DFT results

With GGA-PBEsol, we obtain for Sc₂InAlN₄ (space group No. 8) a bulk modulus of 209 GPa.
Calculations on La3YAs4 (space group Cmmm) with GGA-PBEsol yield a bulk modulus of 73 GPa.
With B3LYP, we obtain for LuMoO₄I (space group No. 12) a bulk modulus of 67 GPa.
With HSE06, we obtain for ScIr₂Ga₂ (space group No. 139) a bulk modulus of 158 GPa.
Calculations on CuGaO₂ (space group No. 12) with GGA-PBEsol yield a bulk modulus of 167 GPa. As measured, CuGaO2 (delafossite, R-3m) has a bulk modulus of 202 GPa (powder).
With HISS, we obtain for MgScGe₂ (space group No. 123) a bulk modulus of 77 GPa.
With MACE-MPA-0 (machine-learned potential), we obtain for La₃MnSb (space group No. 99) a bulk modulus of 35 GPa.
Calculations on RuAg3 (space group P-6m2) with GGA-PBEsol yield a bulk modulus of 156 GPa.
With PET-OMat-S (machine-learned potential), we obtain for AlAsO₄ (space group No. 216) a bulk modulus of 105 GPa. When AlAsO4 (low-quartz type, P3121) is measured, the bulk modulus is 36 GPa (single crystal, single-crystal X-ray diffraction in diamond-anvil cell).
Calculations on Co3Cu2Ge (space group Cmmm) with GGA-PBEsol yield a bulk modulus of 197 GPa.
Calculations on ZrSnSe₃Te (space group No. 156) with rVV10 yield a bulk modulus of 31 GPa.
With MACE-MPA-0 (machine-learned potential), we obtain for AuCu₂Zn (space group No. 119) a bulk modulus of 126 GPa.